Computed values

Task: estimate the HSE06 result for Sr3Co2O6 (C2/c).
Answer: sizes of the largest moments within atomic spheres (Co) 3.03 μB and sizes of the largest moments within atomic spheres (O) 0.16 μB

Q: What does r2SCAN give for Sc6AgTe2 (P-62m)?
A: The volume is 22.6 Å³/atom.
As measured, Sc6AgTe2 (Pnma) has a volume of 23.34 Å³/atom (diffraction).

Task: estimate the r2SCAN result for VIr₆Al₅ (Immm).
Answer: theoretical band gap with spin-orbit coupling 0.00 eV

Q: What does r2SCAN give for Ca2MgPd3 (R-3m)?
A: The absorption of a small sphere in water (400 to 700 nm) is 28 μm²/μm³ and the absorption of a small sphere in water (700 to 1350 nm) is 4.1 μm²/μm³.

Q: What does r2SCAN give for Sc₃Ir₄Ga (R3̄m)?
A: The volume is 15.8 Å³/atom.

Q: What does r2SCAN+rVV10 give for CaAu₂Cl₈ (C2/c)?
A: The energy above hull is 0.0 meV/atom, the cohesive energy is 2.95 eV/atom, the density is 4.01 g/cm³ and the formation energy with spin-orbit coupling is -1.115 eV/atom.

Task: estimate the r2SCAN result for SrPt₂AlSi (P4/nmm).
Answer: reflectance (450 nm) 49 %, reflectance (550 nm) 58 %, reflectance (633 nm) 68 % and reflectance (650 nm) 69 %

Q: What does r2SCAN give for AgScSnS₃ (Cmcm)?
A: The elastic constant (C44) is 13.9 GPa, the elastic constant (C55) is 25.3 GPa and the elastic constant (C66) is 23.3 GPa.